Calculated properties

Task: estimate the r2SCAN+rVV10 result for rhombohedral Ag2Cu3 [R-3m, no. 166].
Answer: volume 13.8 Å³ per atom

Task: estimate the HSE06 result for orthorhombic Cr4RuIr4 [Imm2, no. 44].
Answer: theoretical band gap 0.00 eV

Q: What does HSE06 give for Ca4H6BrCl [C2/m] (+1.5% uniaxial strain along [010])?
A: The longest distance from Cl to its first shell of neighbours is 3.345 Å and the mean transverse strain is -0.393 %.

In the lab, C34H28N4 (C2/m) shows b = 6.837 Å (single crystal, 296 K, single-crystal X-ray diffraction, on the paper's own axes).
Task: estimate the r2SCAN+D3(BJ) result for C34H28N4 [C2/m] (at 1.5 GPa).
Answer: lattice constant a 18.69 Å, lattice constant b 6.351 Å, lattice constant c 12.17 Å, density 1.416 g/cm³, mean distance to the nearest neighbour 1.163 Å and shortest distance from N to its first shell of neighbours 1.153 Å